First-principles data

Hf1 O8 Ti3 (Pm, No. 6) was studied in GFN1-xTB (tight binding) (remark: doubtful: it relaxed to a cell whose proportions differ from the given one's by over 8%), where its calculated widest gap near the Fermi level equals 2.041 eV and its calculated gap between filled and empty levels equals 2.041 eV.
The (010) surface plane of Cd2 Hg1 Mg1 Se4 (Cm, No. 8) (4.3 Å film) was studied in HSE06@PBE, where its calculated smallest direct gap equals 2.703 eV.
Within WC, As2 Mo1 (C2/m, No. 12) is found to have a density of states within about 0.4 eV of the Fermi level of 0.391 states/eV per atom.
Within MACE-MPA-0 (machine-learned potential), the (11-20) surface of Fe2AsI (P-6m2) (5.6 Å film) is found to have a surface energy of 0.19 J/m2.
Within PBE, an antimony substitutional on silicon in Ge1 Si1 (P3m1, No. 156) (1 in 18) is found to have a calculated gap between filled and empty levels of 0.000 eV and a calculated widest gap near the Fermi level of 0.229 eV. When Si0.5Ge0.5 (alloy, amorphous) is measured, the optical gap is 1.43 eV (film, hydrogenated a-Si,Ge:H, about 50 at.% Ge, magnetron sputtered, Tauc plot).
Within revPBE+D3(BJ), Al1 Ga1 P2 (P3m1, No. 156) (remark: doubtful: it includes the strain energy of another functional's geometry) is found to have a formation energy of -0.43 eV/atom.
S8 Si3 Sn1 (C2, No. 5) was studied in revPBE, where its hole mass (harmonic mean over directions) equals 1.746 m_e and its energy of mixing from SnS2 and SiS2 in the I-42d structure equals -2.927 meV/atom.
Mo3 N6 W1 Zr2 (Cm, No. 8) was studied in PET-MAD-S 1.6 (machine-learned potential), where its transverse speed of sound in a polycrystal equals 3.887 km/s and its elastic Debye temperature equals 581.5 K.
BN (P-6m2) was studied in r2SCAN+rVV10, where its volume equals 8.7 Å³/atom. Measurements on BN (F-43m) find a volume of 5.91 Å³/atom (diffraction).
An atomically thin sheet of S1 Se1 Sn1 (P3m1, No. 156) (3 layers) was studied in LDA (remark: doubtful), where its electron affinity equals 5.41 eV.
Within r2SCAN, Fe1 Mn1 S1 Se1 (Pmm2, No. 25) is found to have a net magnetic moment of 0.98 μB/atom.
Within PET-MAD-S 1.6 (machine-learned potential), As3 Br3 Sb4 (C2/m, No. 12) (remark: doubtful: it includes the strain energy of another functional's geometry) is found to have a formation energy of -0.20 eV/atom.
Mo1 Ta1 W1 (Amm2, No. 38) was studied in PET-OMAD-S (machine-learned potential), where its formation energy equals -0.10 eV/atom.
Within PBEsol, a neutral nitrogen vacancy in Ba2 N1 (R-3m, No. 166) (36-atom cell) is found to have a density of states within about 0.4 eV of the Fermi level of 0.660 states/eV per atom.
An atomically thin sheet of As1 Ge1 Se1 (Pnna, No. 52) (1 layer) was studied in HSE06@PBE, where its calculated band gap equals 2.75 eV.
Within PW91, the (110) surface plane of fluorite-type PtAl2 (Fm-3m, No. 225) (6.3 Å film) (remark: doubtful) is found to have a density of states within about 0.2 eV of the Fermi level of 0.596 states/eV per atom.
Hf1 O6 Sr2 Zr1 (I4/m, No. 87) was studied in PBEsol, where its lattice constant a equals 5.715 Å, its lattice constant c equals 8.281 Å, its density equals 6.642 g/cm³, its mean distance to the nearest neighbour equals 2.170 Å and its mean distance from Sr to its 8 nearest neighbours equals 2.721 Å.
The (100) surface of Ni2MnGa (I4/mmm) (7.5 Å film) was studied in LDA (remark: doubtful: it includes the strain energy of another functional's geometry), where its surface energy equals 2.35 J/m2.
A neutral silicon vacancy (site 2 of 4) in C2 Si1 Ti1 (P1, No. 1) (48-atom cell) was studied in PBE (remark: doubtful: the moment doesn't fit the electron count, so bands are partly filled on this k-mesh), where its net spin moment of the cell equals 1.343 μB and its largest spin moment on one atom equals 0.384 μB.
GeSn3Si2N8 (Pm) was studied in PET-OMat-S (machine-learned potential), where its shear modulus (Hill average) equals 51.97 GPa, its Young's modulus (Hill average) equals 139.2 GPa, its Poisson's ratio (Hill average) equals 0.339, its Vickers hardness (empirical estimate) equals 7.848 GPa, its longitudinal speed of sound in a polycrystal equals 6.505 km/s and its transverse speed of sound in a polycrystal equals 3.212 km/s.
Within r2SCAN, the (11-20) surface plane of rhombohedral GeTe (12.7 Å film) is found to have an electron affinity of 4.10 eV. As measured, GeTe (R3m) has an electron affinity of 4.2 eV (2e+20 carriers per cm³, from Al-Al2O3-GeTe junction, tunnelling).
Within LDA, a neutral magnesium vacancy (site 1 of 2) in Mg4 O5 Zn1 (R-3m, No. 166) (40-atom cell, from the pure elements) (remark: doubtful: it includes the strain energy of another functional's geometry) is found to have a formation energy of 8.64 eV.
Within PBEsol, Al2 Ga3 In1 N6 (P3m1, No. 156) is found to have a lattice constant a of 3.210 Å and a lattice constant c of 15.74 Å.
Within PBEsol, As2 Ba1 O1 Ti2 (P4/mmm, No. 123) is found to have a density of states within about 0.4 eV of the Fermi level of 0.617 states/eV per atom.